DFT results

a (11-20)-oriented rhombohedral Ca1 F4 Sr1 surface (space group R-3m, rhombohedral) (7.9 Å film) was studied in RPBE+D3 (remark: doubtful: it includes the strain energy of another functional's geometry), where its surface energy equals 0.59 J/m2.
Within PBEsol, a sheet of Ge8S2Te5Se is found to have a theoretical band gap of 0.61 eV.
Within PBE, the neutral F vacancy (V_F) (2-fold site) in tetragonal Al1 F4 Tl1 (space group I4/mcm, tetragonal) (24-atom cell) is found to have a net spin moment of the cell of 1 μB and a largest spin moment on one atom of 0.294 μB.
Within PBEsol, SiGe5N8 (space group R-3m) is found to have a Vickers hardness (empirical estimate) of 27.09 GPa, a longitudinal speed of sound in a polycrystal of 8.846 km/s, a transverse speed of sound in a polycrystal of 5.388 km/s and an elastic Debye temperature of 831.9 K.
Within PBEsol, orthorhombic Al4 P1 Sb3 (space group Pmm2, orthorhombic) is found to have a formation energy of -0.19 eV/atom.
orthorhombic Al2 As1 P1 (space group Pmn2₁, orthorhombic) was studied in SCAN (remark: doubtful), where its hole mass (harmonic mean over directions) equals 0.454 m_e.
monoclinic Mo3 S8 W1 (space group Pm, monoclinic) was studied in PBE+D3(BJ), where its volume equals 17.6 Å³/atom.
a (110)-oriented orthorhombic S1 Se1 Sn1 surface (space group Imma, orthorhombic) (10.8 Å film) was studied in PBE, where its electron affinity equals 5.28 eV.
Experiment gives LaCl3 (P63/m) an optical gap of 6.53 eV (10 K, luminescence excitation spectrum). hexagonal LaCl₃ was studied in rev-vdW-DF2, where its theoretical widest gap near the Fermi level equals 3.719 eV and its theoretical gap between filled and empty levels equals 3.719 eV.
Within optB88-vdW, P substituting for Te (P_Te) in trigonal Se4 Te2 Ti3 (space group P-3m1, trigonal) (1 in 8) is found to have a density of states within about 0.4 eV of the Fermi level of 0.395 states/eV per atom.
The neutral Fe vacancy (V_Fe) (next to 8 Fe) in D03 Fe₃Al (32-atom cell) was studied in PBE, where its mean outward shift of the defect site's first shell of neighbours equals -0.131 Å and its largest shift of a host atom equals 0.131 Å.
The (100) surface of TiSnO4 (space group I-4m2) (5.7 Å film) was studied in LDA, where its surface energy equals 0.94 J/m2.
The neutral N vacancy (V_N) (site 3 of 4) in monoclinic Al1 B1 N2 (space group Cm, monoclinic) (under -0.5% of biaxial strain in the (001) plane (on the ordered crystal's own axes), 32-atom cell) was studied in PBE, where its net spin moment of the cell equals 0.999 μB and its largest spin moment on one atom equals 0.155 μB.
Within rev-vdW-DF2, an atomically thin sheet of monoclinic Bi1 Sb3 Sn2 Te8 (space group Cm, monoclinic) (1 layer) is found to have a formation energy of -0.15 eV/atom.
Within PBE, KAu4Ge2 (space group I4/mcm) (remark: doubtful) is found to have a density of states within about 0.4 eV of the Fermi level of 0.322 states/eV per atom.
Within PET-OMAD-S (machine-learned potential), rhombohedral Al5 As4 Sb1 (space group R3m, rhombohedral) is found to have a volume of 24.1 Å³/atom.
Within rev-vdW-DF2, HfBr4 (space group P2/c) (remark: doubtful) is found to have an electron effective mass of 2.41 m_e.
Within HSE06, an atomically thin sheet of monoclinic P1 Te3 Zn1 (space group C2/m, monoclinic) (1 layer) is found to have an ionization potential of 5.29 eV.
In the lab, Ga1 O4 P1 (trigonal, P3121) shows a formation enthalpy of -1413 kJ/mol, or -2.441 eV/atom. Within PBE, tetragonal Ga1 O4 P1 (space group I-4, tetragonal) (remark: doubtful: it includes the strain energy of another functional's geometry) is found to have a formation energy of -2.10 eV/atom.
The neutral Ir vacancy (V_Ir) in monoclinic Ir1 Si2 Ti1 (space group P2₁/m, monoclinic) (32-atom cell) was studied in PBEsol, where its mean outward shift of the defect site's first shell of neighbours equals -0.091 Å and its largest shift of a host atom equals 0.273 Å.
Within rev-vdW-DF2, Se substituting for As (Se_As) (site 2 of 3) in monoclinic Al3 As5 In2 (space group Cm, monoclinic) (1 in 15) (remark: doubtful) is found to have a substitution energy of 0.24 eV.
Zn2Al3 (space group C2/m) was studied in SevenNet-0 (machine-learned potential), where its shear modulus (Hill average) equals 8.58 GPa and its Young's modulus (Hill average) equals 24.58 GPa.
InGa2AlSb2As2 (space group Cm) was studied in PBEsol (remark: doubtful: it includes the strain energy of another functional's geometry), where its energy of mixing from InGa2AlSb4 and InGa2AlAs4 in the Cm structure equals 19.27 meV/atom.
P substituting for O (P_O) (1-fold site) in trigonal Mo2 O8 Sc1 Tl1 (space group P-3m1, trigonal) (12.5% P) was studied in PBEsol, where its theoretical widest gap near the Fermi level equals 0.733 eV and its theoretical gap between filled and empty levels equals 0.000 eV.